- ScCu2GaO4 [P-3m1], -1.5% biaxial strain in the (0001) plane: DFT-r2SCAN volume 11.5 Å³/atom
- trigonal Sn<sub>5</sub>C<sub>7</sub>Si<sub>4</sub> [P3m1, No. 156]: DFT-PBEsol volume 14.6 Å³/atom
- tetragonal ScPb<sub>2</sub>SbO<sub>6</sub> [P4/mmm, No. 123], P4/mmm chemical order, 33% hetero-pairs: DFT-PBE calculated VBM–CBM gap 1.40 eV
- tetragonal Ca<sub>2</sub>TiZrO<sub>6</sub> [P4/mmm, No. 123], under 4 GPa: DFT-r2SCAN electron effective mass 0.62 m0
- tetragonal CsO2 [I4/mmm], at 4 GPa: DFT-PBEsol volume 19.6 Å³/atom [experiment: CsO2 (I4/mmm) at ambient pressure: volume 24.55 Å³/atom (diffraction)]
- monoclinic Sn<sub>3</sub>Ge<sub>4</sub>Si<sub>3</sub> [Cm, No. 8], -1% biaxial strain parallel to (001): GFN1-xTB (tight binding) volume 25.2 Å³/atom
- Mn3Fe3Sn2 [P-6m2], +3% biaxial strain in the (0001) plane, other dimensions held: DFT-PBE (remark: doubtful: the cell may not be fully relaxed) density of states within about 0.2 eV of the Fermi energy 1.017 states/eV per atom, spin polarization near E<sub>F</sub> -19.42 %, highest spin moment of any atom 2.518 μ_B, ΔE vs. the undeformed cell 21.53 meV per atom, ⟨σ<sub>∥</sub>⟩ (tension positive) 5.851 GPa
- trigonal PbHgTe<sub>2</sub> [P3m1, No. 156]: DFT-PBE volume 42.2 Å³/atom
- tetragonal SrHfO3 [I4/mcm], at 2.5 GPa: HSE06@PBE calculated E<sub>g</sub>^dir 5.997 eV [experiment: SrHfO3 (Pnma): band gap 6.1 eV (film, spectroscopic ellipsometry)]
- ε-Cu3Sb [Pmmn]: DFT-PBEsol density 9.022 g/cm^3, average distance from each atom to its closest neighbor 2.593 Å, cell length a 4.198 Å, unit-cell edge length b 5.383 Å, lattice constant c 5.088 Å, average of the 12 shortest interatomic distances from the Cu site 2.727 Å [experiment: a = 5.46 Å (TiCu3 type, high-temperature, on the paper's own axes)]
- HfV5CN5 [P3m1]: DFT-r2SCAN density of states within about 0.4 eV of the Fermi energy 0.655 states/eV per atom
- Ba2BiNbO6 [Pmm2]: DFT (LDA) (remark: doubtful) harmonic mean of the directional hole effective masses 0.976 m0
- CuPt-ordered In2SbAs [R3m]: DFT-PBEsol volume 31.4 Å³/atom
- rutile GeO2 [P42/mnm], +1% uniaxial strain along [100]: DFT-PBEsol lowest optical phonon frequency at Γ (imaginary shown as negative) 153.9 cm^-1, mean electronic dielectric constant ε<sub>∞</sub> 4.421, directionally averaged long-wavelength refractive index 2.103 [experiment: unstrained GeO2 (P42/mnm): electronic permittivity 4.1 (in the basal plane); unstrained GeO2 (tetragonal, rutile, P42/mnm): refractive index 2.05]
- PtZrTiS<sub>6</sub>, two-dimensional structure: DFT-r2SCAN electron effective mass 1.26 m0
- ZnSn3O4 [P4mm]: HSE06@PBE calculated E<sub>g</sub>^dir 2.296 eV
- hexagonal AlC [P6<sub>3</sub>/mmc, No. 194]: MACE-MPA-0 (machine-learned potential) lowest optical phonon frequency at Γ (imaginary shown as negative) 129.3 cm^-1
- rhombohedral ScYN<sub>2</sub> [R-3m, No. 166], using the ScInN<sub>2</sub> cell parameters: DFT-r2SCAN calculated E<sub>g</sub>^dir 0.850 eV
- trigonal CoAuAl<sub>3</sub> [P3m1, No. 156], -2% strain applied along the [0001] axis: DFT (LDA) strain averaged over the two transverse directions 0.491 %
- cubic AlScO<sub>3</sub> [Pm-3m, No. 221]: DFT-PBEsol lowest optical phonon frequency at Γ (imaginary shown as negative) -264.7 cm^-1
- TiGeSiO6 [P2]: DFT-HSE06 calculated VBM–CBM gap 6.00 eV
- orthorhombic Rb<sub>2</sub>Ge<sub>2</sub>Cl<sub>3</sub>I<sub>3</sub> [Pmmm, No. 47]: LAK (remark: doubtful: the gap is so narrow that the bands may be inverted) harmonic mean of the directional hole effective masses 0.051 m0
- tetragonal Al<sub>2</sub>Ir [P4/mmm, No. 123]: DFT-r2SCAN formation energy from the elements -0.76 eV/atom
- CaBi2 [Cmcm]: DFT-PBEsol density of states within about 0.2 eV of the Fermi energy 0.398 states/eV per atom
- tetragonal Ba<sub>2</sub>Mn<sub>3</sub>As<sub>2</sub>O<sub>2</sub> [I-4m2, No. 119], -1% strain applied along the [110] axis: revPBE density of states within about 0.2 eV of the Fermi energy 0.343 states/eV per atom, highest spin moment of any atom 4.022 μ_B
- carbon, two-dimensional structure, strained -1.2% along both in-plane axes: LCBOP (force field) (remark: without LO-TO splitting) highest optical phonon frequency at Γ 1624 cm^-1
- monoclinic zirconium tetraiodide [P2/c, No. 13]: r2SCAN+D3(BJ) mean distance between the I site and its first-shell neighbors 2.880 Å
- WMoTe<sub>4</sub>, two-dimensional structure: DFT-r2SCAN mean 2D Young's modulus 86.59 N/m
- trigonal HfZrS<sub>4</sub> [P-3m1, No. 164], under 2 GPa: PBE0@PBE calculated VBM–CBM gap 2.03 eV
- In5PAs4 [I-4], -2% uniaxial strain along [100]: GFN1-xTB (tight binding) volume 27.6 Å³/atom
- simple cubic arsenic: PBE+D3(BJ) (remark: doubtful) density of states within about 0.2 eV of the Fermi energy 0.422 states/eV per atom
- rhombohedral YInAl<sub>2</sub>O<sub>6</sub> [R32, No. 155]: MACE-MPA-0 (machine-learned potential) (remark: without LO-TO splitting) highest optical phonon frequency at Γ 708 cm^-1